Simulation summary

CrTaS₄ (space group P6̄m2), under 2 GPa by optB88-vdW -> average volume per atom 17 A^3/atom
Mg₁₄SiAs (space group Amm2) by DFT-PBE -> volumetric mass density 2.115 g/cm³, mean distance to the closest neighbouring atom 3.013 Å, lattice parameter along the a axis 10.04 Å, cell parameter along the b axis 6.393 Å, unit-cell edge length c 10.84 Å, mean As-site bond distance (CN = 12) 3.091 Å
PdCu2In3 (space group R3m), at 4 GPa by DFT-PBE -> electronic density of states near the Fermi level (within about 0.2 eV) 0.369 states/eV per atom
ZnB2CSi (space group Pmn21), +2.4% uniaxial strain along [100] by DFT-PBEsol -> theoretical energy gap 0.0 eV
cubic strontium titanate (space group Pm3̄m), uniaxial [110] strain of +0.8% by r2SCAN+rVV10 -> theoretical E_g (direct) 2.607 eV; vs lab value: unstrained SrTiO3 (cubic perovskite, Pm-3m): smallest direct gap = 3.75 eV
GaAl₅P₆ (space group Pm), in the GaAl₅As₆ lattice by PBE+D3(BJ) -> theoretical E_g (direct) 1.775 eV
MoWAl₂N₄ (space group P3m1), uniaxial [0001] strain of +1.5% by DFT-PBEsol -> lattice parameter along the a axis 2.964 Å, unit-cell edge length c 23.34 Å, volumetric mass density 7.288 g/cm³, mean distance to the closest neighbouring atom 1.907 Å, min. Al–1NN distance 1.843 Å, maximum distance from Al to its first-shell neighbors 1.905 Å
Pb2ZrTiO6 (space group P4/mmm) by DFT-PBE (remark: doubtful: it includes the strain energy of another functional's geometry) -> formation energy -2.3 eV per atom
Sr₂OI₂ (space group Cmmm) by DFT (r2SCAN) -> volumetric mass density 4.751 g/cm³, mean distance to the closest neighbouring atom 2.906 Å, lattice parameter along the a axis 6.102 Å, cell parameter along the b axis 13.68 Å, unit-cell edge length c 3.728 Å, mean I-site bond distance (CN = 12) 3.697 Å
Tl₉Sb₂AsS₉ (space group P3m1), (112̄0) biaxial strain, ε = +1% by DFT-PBE (remark: doubtful) -> hole effective mass m_h* harmonically averaged over directions 1.355 m₀
InNaO (space group P4/mmm), (001) biaxial strain, ε = -0.5% by DFT-PBE -> average volume per atom 18 A^3/atom
InTe (space group P63/mmc) by PBEsol+D3(BJ) (remark: without LO-TO splitting) -> highest Γ-point phonon frequency 216 cm^-1
Bi₄AsO₄I (space group C2/m), uniaxial [001] strain of +1.5% by SevenNet-0 (machine-learned potential) -> average volume per atom 21 A^3/atom
rutile titanium dioxide by DFT-PBEsol -> average volume per atom 10 A^3/atom; vs lab value: volume = 10.41 Å³/atom (diffraction)
WMoN₂Cl₂ (space group P6̄m2) by PBE+D3(BJ) -> electronic density of states near the Fermi level (within about 0.2 eV) 0.712 states/eV per atom
tetragonal lead titanate (space group P4mm), (110) biaxial strain, ε = -1% by MACE-MPA-0 (machine-learned potential) -> E_strain 1.498 meV atom⁻¹, avg. in-plane stress (+ = tension) -1.674 GPa
ordered Cd₀.₁Zn₀.₉ (space group Amm2) by SevenNet-0 (machine-learned potential) (remark: doubtful: it relaxed to a cell whose proportions differ from the given one's by over 8%; without LO-TO splitting) -> highest Γ-point phonon frequency 169 cm^-1
Ba₃Cr₄O₉ (space group R3̄) by DFT (r2SCAN) -> largest local spin magnetic moment μ_spin 2.820 μ_B
B₆P₅N (space group Cm) by DFT (r2SCAN) -> average volume per atom 11 A^3/atom
CuMnSb (space group I4̄m2) by vdW-DF-cx -> magnetic moment per atom 0.0 μ_B/atom
Zr₂GeSiO₈ (space group I4̄), uniaxial [100] strain of +1.6% by rigid-ion Morse (force field) -> average volume per atom 10 A^3/atom
B2 YAu (space group Pm-3m) by AM05 -> electronic density of states near the Fermi level (within about 0.2 eV) 0.606 states/eV per atom, mean magnitude of the group velocity on the Fermi surface 6.049 10⁵ m/s, modulus of rigidity (Hill average) 40.67 GPa, polycrystalline Young's modulus (Hill) 108.0 GPa, elastic modulus C11 151.0 GPa, elastic modulus C12 80.62 GPa
hexagonal molybdenum phosphide, (0001) plane strained biaxially by +2.4%, remaining dimensions unchanged by DFT-PBEsol -> theoretical energy gap 0.0 eV; vs lab value: unstrained MoP (P-6m2): band gap = 0 eV (a metal, no gap)
Bi₂RuFeO₆ (space group R3) by MACE-MPA-0 (machine-learned potential) -> average volume per atom 13 A^3/atom